compound	symmetry	system	theory	remark	result	lab value
InGaAlN₃	P3m1, No. 156	-	PET-OMAD-S+D3(BJ) (machine-learned potential)	-	elastic tensor component C44 65.78 GPa; isotropic Poisson ratio (VRH) 0.297; empirically predicted hardness HV 12.09 GPa; vL (polycrystal) 6.934 km/s; transverse sound velocity vt of the polycrystalline aggregate 3.727 km/s; Debye temperature from elastic constants 538.5 K	-
MnFeCo₆	P4/mmm, No. 123	-	MEAM (force field)	-	elastic tensor component C44 103.1 GPa; isotropic Poisson ratio (VRH) 0.329; vL (polycrystal) 5.950 km/s; transverse sound velocity vt of the polycrystalline aggregate 3.006 km/s; Debye temperature from elastic constants 447.9 K	-
MgIn2SnO6	P-6m2	-	MACE-MPA-0 (machine-learned potential)	-	elastic tensor component C44 54.51 GPa; isotropic Poisson ratio (VRH) 0.401	-
Ba₃ZrHf₂O₉	P3̄m1, No. 164	-	DFT-PBE	-	elastic tensor component C44 103.4 GPa	-
SnAl₄	I4/mmm, No. 139	-	MACE-MPA-0 (machine-learned potential)	-	elastic tensor component C44 7.07 GPa	-
Pt3Pb2TeS	R3m	-	PET-OMAD-S (machine-learned potential)	doubtful: it relaxed to a cell whose proportions differ from the given one's by over 8%	elastic tensor component C44 22.04 GPa	-
rutile stannic oxide	P4₂/mnm, No. 136	Imma symmetry before relaxation	DFT (LDA)	-	elastic tensor component C44 83.50 GPa; total energy with respect to the rutile-type structure -0.08 meV/atom	C44 = 103.1 GPa (single crystal, 300 K)
HfV3N4	R-3m	-	GFN1-xTB (tight binding)	doubtful: it relaxed to a cell whose proportions differ from the given one's by over 8%	elastic tensor component C44 75.64 GPa	-
Mg₂CdZnO₄	P4mm, No. 99	-	SevenNet-l3i5 (machine-learned potential)	-	elastic tensor component C44 58.35 GPa; isotropic Poisson ratio (VRH) 0.338; vL (polycrystal) 5.925 km/s; transverse sound velocity vt of the polycrystalline aggregate 2.928 km/s; Debye temperature from elastic constants 439.3 K	-
copper (Cu)	-	-	DFT-PBEsol	-	elastic tensor component C44 92.36 GPa	C44 = 75.3 GPa
wolfram (W)	-	-	DFT (LDA)	-	elastic tensor component C44 151.8 GPa	C44 = 161 GPa (bcc, single crystal, 298 K)
2H-copper(I) aluminate	-	-	MACE-MPA-0 (machine-learned potential)	-	elastic tensor component C44 37.20 GPa; isotropic Poisson ratio (VRH) 0.308; vL (polycrystal) 7.354 km/s; transverse sound velocity vt of the polycrystalline aggregate 3.873 km/s; Debye temperature from elastic constants 592.2 K	-